DFT results

formula & space group & measured & functional & result \\
\hline
theta-aluminum(III) oxide & - & volume 9.37 Å³/atom (diffraction) & DFT (r2SCAN) & V/N 9.3 A^3/atom \\
IrCu & P-6m2 & - & DFT (r2SCAN) & shear modulus of elasticity 95 GPa; Young's modulus of elasticity 254 GPa \\
orthorhombic ThCl$_{2}$F$_{2}$ & Pnma & - & r2SCAN+rVV10 & V/N 20.3 A^3/atom \\
monoclinic Li$_{3}$TaO$_{4}$ (trilithium tantalate) & P2/c & - & DFT (r2SCAN) & ΔE$_{f}$ -2.71 eV/atom \\